[PET-OMAD-S (machine-learned potential)] Al₇As₄Sb₃ (R3m), +0.5% biaxial strain parallel to (0001): mean atomic volume = 25.6 A^3/atom
[DFT-PBEsol] A15 Nb3Sn (Pm-3n): mean atomic volume = 18.1 A^3/atom [lab value: volume 18.64 Å³/atom (diffraction)]